Simulation summary

ordered Hf$_{0.5}$Zr$_{0.5}$Ga (I$\bar{4}$m2); DFT (r2SCAN); volume 19 Å³ per atom
Sn$_4$Ca$_2$Sr (C2/c); DFT (r2SCAN); volume 31 Å³ per atom
half-Heusler NiZrGe (F$\bar{4}$3m); DFT (r2SCAN); volume 17 Å³ per atom
LiCm$_5$S$_8$ (I$\bar{4}$); DFT (r2SCAN); volume 22 Å³ per atom
EuPd2Al3 (P6/mmm); DFT (r2SCAN); volume 18 Å³ per atom [experimental value: volume 18.41 Å³/atom (diffraction)]
AgMg$_3$Sc (C2/m); DFT (r2SCAN); volume 21 Å³ per atom
In$_3$CrLa$_3$Ge$_2$ (P$\bar{6}$2m); DFT (r2SCAN); volume 25 Å³ per atom
Rh$_6$CoV$_3$ (P2$_1$/m); DFT (r2SCAN); volume 13 Å³ per atom
LiCa2IrO6 (P21/c); DFT (r2SCAN); volume 11 Å³ per atom
TiInS$_2$ (R$\bar{3}$m); DFT (r2SCAN); volume 21 Å³ per atom
C$_{18}$H$_8$N$_4$O$_2$ (C2/m); r2SCAN+rVV10; volume 9 Å³ per atom [experimental value: volume 10.04 Å³/atom (296 K, diffraction)]
Pb$_6$O$_{10}$B$_3$F (Pbcm); DFT (r2SCAN); volume 16 Å³ per atom